{"formula": "zinc-blende CdSe", "measured": "band gap 1.7 eV (zincblende, 300 K)", "xc": "GW (G0W0@PBE)", "calculated band gap [eV]": 1.32}
{"formula": "Ni₄Cu₃Al₁₁", "sg": "No. 38", "xc": "PBE", "volume [Å³/atom]": 14.3}
{"formula": "CdHgS2", "sg": "P-4m2", "xc": "PBEsol", "lattice constant a [Å]": 4.150, "lattice constant c [Å]": 5.842, "density [g/cm³]": 6.223, "mean distance to the nearest neighbour [Å]": 2.532, "shortest distance from Cd to its first shell of neighbours [Å]": 2.527, "longest distance from Cd to its first shell of neighbours [Å]": 2.527}
{"formula": "Li2VAlO4", "sg": "P2/m", "xc": "PBEsol", "magnetic moment [μB/atom]": 0.25}
{"formula": "Ni₉GaAl₂", "sg": "No. 123", "case": "uniaxial strain ε = +3% along [100]", "xc": "LDA", "magnetic moment [μB/atom]": 0.08}
{"formula": "Al5As4Sb", "sg": "Cm", "xc": "PBE+D3", "formation energy [eV/atom]": -0.42}
{"formula": "In₃Ga₂BN₆", "sg": "No. 156", "case": "pressurized to 5 GPa", "xc": "PBE", "change in volume [%]": -3.217}
{"formula": "Sr4Mg3NiF16", "sg": "Cm", "xc": "PBE+U", "lattice constant a [Å]": 18.57, "lattice constant b [Å]": 3.988, "lattice constant c [Å]": 11.38, "β of the conventional cell [°]": 127.6}
{"formula": "Sr₂YRuO₆", "sg": "No. 148", "xc": "HSE06@PBE", "magnetic moment [μB/atom]": 0.30}
{"formula": "ordered Mg₀.₂₅Zn₀.₇₅S₀.₅Se₀.₅", "sg": "No. 38", "xc": "HSE06@PBE", "calculated smallest direct gap [eV]": 2.833}
{"formula": "ordered GeSe₀.₅Te₀.₅", "case": "2D sheet", "xc": "rev-vdW-DF2", "electron affinity [eV]": 3.86}
{"formula": "Pb8SSe7", "sg": "Amm2", "xc": "PBE", "hole mass (harmonic mean over directions) [m_e]": 0.116}
{"formula": "Nb₅N₆", "sg": "No. 193", "case": "+2% biaxial strain in (112̄0), no Poisson relaxation", "xc": "PBE", "density of states within about 0.4 eV of the Fermi level [states/eV per atom]": 0.301}
{"formula": "VPS₄", "case": "2D sheet", "xc": "LDA", "work function [eV]": 5.25}
{"formula": "CO2", "sg": "Ima2", "case": "+1% biaxial strain in the (010) plane", "measured": "unstrained CO2 (Pa-3): volume 14.82 Å³/atom (150 K, diffraction)", "xc": "PBEsol", "volume [Å³/atom]": 9.3}
{"formula": "pyrophanite (MnTiO₃)", "case": "uniaxial strain ε = +2% along [0001]", "measured": "unstrained MnTiO3 (R-3): ordered moment 4.55 μB (powder, for Mn, 4.2 K, neutron diffraction)", "xc": "PW91", "largest spin moment on one atom [μB]": 4.223}
{"formula": "SnGeRhVTe₆", "case": "2D sheet, in-plane strain: +1.2%, biaxial", "xc": "PBE", "remark": "doubtful", "electron affinity [eV]": 4.78}
{"formula": "ScAlN2", "sg": "C2/m", "case": "-3% uniaxial strain along [001]", "xc": "PBEsol", "lowest optical phonon at the zone centre (negative if imaginary) [cm⁻¹]": 223.9, "mean electronic relative permittivity": 8.096}
{"formula": "ordered Mg₀.₇₅Zn₀.₂₅S", "sg": "No. 8", "xc": "PBE", "formation energy [eV/atom]": -1.26}
{"formula": "Mg₃CdZn₂Se₆", "sg": "No. 156", "xc": "revPBE", "remark": "doubtful: it includes the strain energy of another functional's geometry", "formation energy [eV/atom]": -0.93}
{"formula": "GaAlO3", "sg": "R-3", "case": "+1.6% biaxial strain in the (0001) plane", "measured": "GaAlO3 (alloy, R-3c): band gap 6.45 eV (film, XPS energy-loss onset)", "xc": "mBJ", "calculated band gap [eV]": 5.34}
{"formula": "ordered W₀.₅Mo₀.₅N", "sg": "No. 164", "case": "(112̄0) biaxial strain, ε = +2%", "xc": "SevenNet-0 (machine-learned potential)", "energy relative to the unstrained cell [meV/atom]": 15.96, "mean in-plane stress, positive in tension [GPa]": 12.40}
{"formula": "Ba₂SrPb₃O₉", "sg": "No. 6", "xc": "vdW-DF-cx", "remark": "doubtful: it includes the strain energy of another functional's geometry", "formation energy [eV/atom]": -1.92}
{"formula": "InAlAsSb", "sg": "Pmm2", "xc": "GW (G0W0@PBE)", "calculated band gap [eV]": 0.83}